Simulation summary

optB88-vdW run on SrLiNaSiO4 in I-4 finished: volume per atom = 12.1 Å^3/atom
HSE run on RuTi3CN3 in P4mm finished: volume per atom = 9.6 Å^3/atom
HSE12s run on ZrTaWMo in Pm finished: D(E) averaged from about 0.2 eV below to about 0.2 eV above E_F = 0.852 states/eV per atom, mean Fermi speed = 4.520 10⁵ m/s
r²SCAN run on ordered Mg0.5Cd0.5O in Pmmn finished: m_h* (harmonic average over directions) = 1.286 m₀, relative energy E_rel (reference: R-3m structure) = 11.98 meV per atom
r2SCAN+rVV10 run on strontium plumbate in R-3 finished: volume per atom = 15.7 Å^3/atom; vs experiment: SrPbO3 (Pnma): volume 14.54 Å³/atom (diffraction)
PBEsol+SOC run on AlIrCoTi in Pmmm finished: D(E) averaged from about 0.2 eV below to about 0.2 eV above E_F = 0.565 states/eV per atom, largest single-site spin moment (m_max) = 0.873 Bohr magnetons, magnitude of the largest atomic orbital magnetic moment = 0.019 Bohr magnetons
vdW-DF-cx run on Mo2WO8 in P-3m1, under biaxial strain of +3% in the (0001) plane, other dimensions fixed (remark: doubtful: it relaxed to a cell whose proportions differ from the given one's by over 8%) finished: D(E) averaged from about 0.4 eV below to about 0.4 eV above E_F = 0.329 states/eV per atom, elastic strain energy = 19.21 meV per atom, mean in-plane stress (negative in compression) = 6.671 GPa
DFT-LDA run on VMn3Sn2C2 in P3m1 (remark: doubtful: it includes the strain energy of another functional's geometry) finished: formation energy per atom = -0.01 eV per atom
PET-OMAD-S (machine-learned potential) run on TeN2 in Fd-3m, on the lattice of WN2 (remark: without LO-TO splitting) finished: highest phonon wavenumber at q = 0 (without LO–TO splitting) = 1250 cm^-1
GGA-PBEsol run on CuRh2Ge in Fm-3m finished: room-temperature resistivity = 5.6 uOhm cm
GGA-PBEsol run on silver aluminium sulfide in Pna2_1, 6 GPa (remark: without LO-TO splitting) finished: highest phonon wavenumber at q = 0 (without LO–TO splitting) = 494 cm^-1
GGA-PBEsol run on AgNiP in I4/mmm finished: D(E) averaged from about 0.2 eV below to about 0.2 eV above E_F = 0.628 states/eV per atom, direction-averaged Drude plasma frequency = 3.898 eV, unscreened plasma energy in the basal plane = 4.481 eV, unscreened plasma frequency along c = 2.329 eV, directionally averaged resistivity–mean free path product = 12.39 10⁻¹⁶ Ω m², ρ_0λ within the basal plane = 9.803 10⁻¹⁶ Ω m²
OFR2 run on BiLuSr2O6 in Fm-3m finished: formation energy per atom = -2.46 eV per atom
GGA-PBEsol run on GaMo2TiC2 in P6_3/mmc, cell parameters taken from TiMo2AlC2 finished: room-temperature resistivity = 43.8 uOhm cm
DFT-LDA run on NaMnSb in P4/nmm, -0.5% uniaxial strain along [100] finished: largest single-site spin moment (m_max) = 4.490 Bohr magnetons; vs experiment: unstrained NaMnSb (P4/nmm): ordered moment 4.08 μB (powder, for Mn, 24 K, neutron diffraction)
TASK run on Sr2BaO3 in P-3m1 (remark: doubtful) finished: m_h* (harmonic average over directions) = 1.258 m₀
PET-OMAD-S (machine-learned potential) run on PdRb2O2 in Immm (remark: without LO-TO splitting) finished: highest phonon wavenumber at q = 0 (without LO–TO splitting) = 491 cm^-1
r²SCAN run on Al5Ta3 in Fmm2 finished: volume per atom = 16.6 Å^3/atom
HSE run on SnCu2BeSeS3 in P1 finished: lowest optical-branch frequency at the BZ center (negative for an imaginary mode) = 73.83 cm^-1
PBEsol+U run on BaNi3 in R-3m finished: volume per atom = 18.6 Å^3/atom
GGA-PBEsol run on Sn4Ge7C in P3m1 finished: B_0 = 58 GPa
EAM (force field) run on AlCuPt2Co2 in P4mm (remark: doubtful: it relaxed to a cell whose proportions differ from the given one's by over 8%; without LO-TO splitting) finished: highest phonon wavenumber at q = 0 (without LO–TO splitting) = 284 cm^-1
HSE run on ordered K0.5Na0.5CuTe0.25Se0.75 in Cm finished: largest normal-mode wavenumber at the simulation cell's Brillouin-zone center = 221.2 cm^-1, energy of mixing ΔE_mix (reference states: KNaCu2Te2 and KNaCu2Se2, both in space group P-3m1) = 10.13 meV per atom
MACE-MPA-0 (machine-learned potential) run on Ge3Se2Te in P2_1/m (remark: doubtful: the cell's symmetry or starting geometry may have kept it from a lower structure) finished: formation energy per atom = -0.17 eV per atom